Compound & Space group & Case & lab value & Method & Atomic volume [Å^3/atom] \\
\hline
Mo$_{3}$TcC$_{4}$ (molybdenum technetium carbide) & P$\bar{6}$m2 & - & - & r²SCAN & 10.2 \\
La-Ni-Ga compound LaNiGa$_{2}$ & Cmcm & - & - & r²SCAN & 19.3 \\
HfO$_{8}$Te$_{3}$ & Ia$\bar{3}$ & - & volume 14.99 Å³/atom (diffraction) & PBE0 & 15.6 \\
LuNiF$_{7}$ (lutetium nickel fluoride) & P2$_{1}$ & spin-paired calculation & - & r²SCAN+U & 12.2 \\
Tb-Th-Al compound TbTh$_{2}$Al$_{6}$ & Cmmm & - & - & r²SCAN & 23.1 \\
BaCa2Au3 & Cmcm & - & - & GGA-PBE & 28.9 \\
Zn2ScO2N & R-3m & - & - & HSE06+D3 & 11.5 \\
SiB2O5 & C2 & - & - & r²SCAN & 14.2 \\
YAlO$_{3}$ (yttrium aluminum oxide) & R$\bar{3}$c & - & YAlO3 (P63/mmc): volume 12.34 Å³/atom (diffraction) & r²SCAN & 10.1 \\
GaAlS$_{3}$ (gallium aluminum sulfide) & Cc & - & - & r²SCAN & 21.9 \\
RaSSe & C2/m & - & - & r²SCAN+rVV10 & 31.8 \\
AlCuSe$_{4}$Si & I$\bar{4}$ & - & - & HSE06+D3 & 22.1 \\
AcInGe (actinium indium germanide) & Imma & - & - & r²SCAN & 28.9 \\
MgMo$_{4}$B$_{4}$ (magnesium molybdenum boride) & P$\bar{4}$m2 & - & - & r²SCAN+rVV10 & 11.3 \\
AsI$_{3}$Zn$_{3}$ & Amm2 & - & - & r²SCAN & 31.0 \\
3R-CuO$_{2}$Y & - & - & - & r²SCAN+rVV10 & 15.2 \\
O$_{5}$SeTi & P4/n & - & - & r²SCAN+rVV10 & 11.7 \\
Ta$_{3}$VB$_{8}$ (tantalum vanadium boride) & P6/mmm & - & - & r²SCAN & 8.9 \\
cubic Pt$_{3}$Zr & - & - & volume 15.88 Å³/atom (diffraction) & GGA-PBEsol & 16.0 \\
CaClHO & P6$_{3}$mc & - & - & r²SCAN+rVV10 & 15.6 \\
NdNiRuAs$_{2}$ (neodymium nickel ruthenium arsenide) & P4/nmm & - & - & r²SCAN & 17.1 \\
B$_{2}$MoP$_{4}$ & P6$_{3}$/mmc & - & - & r²SCAN & 13.6 \\
Sr-Ag-Bi compound SrAgBi & P4/nmm & - & SrAgBi (P63/mmc): volume 29.10 Å³/atom (diffraction) & r²SCAN & 29.9 \\
InSnO2(BO3) & Cmc21 & - & - & r²SCAN & 11.6 \\